DFT results

Formula & Space group & System & lab value & Functional & Volume [Å³ per atom] \\
\hline
CuGdMg2 & I4/mmm & - & - & DFT-PBEsol & 20.1 \\
Bi3SbV4O16 & P2 & -0.8% biaxial strain in the (100) plane & - & DFT (r2SCAN) & 13.2 \\
Co2Ga3Ni & P4/mmm & - & - & DFT (LDA) & 11.4 \\
AsBiCs3Na2Rb & P3m1 & - & - & vdW-DF2 & 47.0 \\
Li8Si & I4/mmm & - & - & OFR2 & 17.2 \\
LaAlBi2 & P6/mmm & - & - & DFT (r2SCAN) & 30.0 \\
Cl3CoFeI & P1 & - & - & DFT (r2SCAN) & 29.3 \\
C6H6IP & P21/m & 2 GPa & - & PET-OMat-S+D3(BJ) (machine-learned potential) & 11.0 \\
CrVF6 & R-3 & - & - & B3PW91 & 12.9 \\
IrO4Ru & Cmmm & - & - & OFR2 & 10.5 \\
TaNbSe & P4mm & P4mm order with 27% unlike pairs & - & rVV10 & 19.8 \\
In6PSb5 & Pmm2 & - & - & PET-OMAD-S (machine-learned potential) & 32.9 \\
rock-salt TiC & Fm-3m & -0.5% uniaxial strain along [110] & unstrained TiC (Fm-3m): volume 10.13 Å³/atom (diffraction) & MEAM (force field) & 10.8 \\
VW2Si6 & Immm & +1.6% uniaxial strain along [100] & - & DFT (r2SCAN) & 13.2 \\
Fe5Pt4Ni & P4/mmm & -0.75% uniaxial strain along [001] & - & DFT (r2SCAN) & 13.4 \\
MgO3V & Cmcm & (010) in-plane biaxial strain of -2% & unstrained MgO3V (Cmmm): volume 13.88 Å³/atom (diffraction) & DFT (r2SCAN) & 13.5 \\
Pb3S4Te2Zn3 & P3m1 & - & - & AM05 & 28.0 \\
Ag2AlCuSe4 & I-4 & - & - & DFT-PBEsol & 23.2 \\
Au2Nb3V & P1 & - & - & hybrid DFT (HSE06) & 16.7 \\
LaRhSi2 & Cmcm & - & - & DFT-PBEsol & 18.8 \\
AlCoRu & I4mm & - & - & MACE-MPA-0 (machine-learned potential) & 12.5 \\
FHZn & Pmn21 & - & - & DFT-PBEsol & 10.0 \\
AsCl2F & Cm & 1 GPa & - & rev-vdW-DF2 & 23.3 \\
Al2BaO6Ti & R-3 & R-3-ordered, unlike-pair fraction 33% & - & DFT (r2SCAN) & 13.7 \\
Al5Cu3IrPt & P4mm & - & - & DFT-PBEsol & 13.4 \\
Ag3HSe & Pm-3m & - & - & DFT (LDA) & 14.6 \\
Co3Ni2PtW2 & Pmm2 & - & - & hybrid DFT (HSE06) & 12.0 \\
Ba2BiKO5 & Immm & - & - & MACE-MPA-0 (machine-learned potential) & 19.9 \\
Pb2SSnTe2 & C2/m & Immm ordering & - & hybrid DFT (HSE06) & 31.3 \\
Mn2Ga5 & P4/mbm & -4.5% biaxial strain in the (001) plane & unstrained Mn2Ga5 (P4/mbm): volume 15.19 Å³/atom (293 K, diffraction) & DFT (r2SCAN) & 13.9 \\
Cs6TeSO8F2 & F-43m & +1.5% biaxial strain in the (111) plane & - & DFT (r2SCAN) & 25.3 \\
Pd8AuGe2 & C2/m & - & - & MACE-MPA-0 (machine-learned potential) & 15.7 \\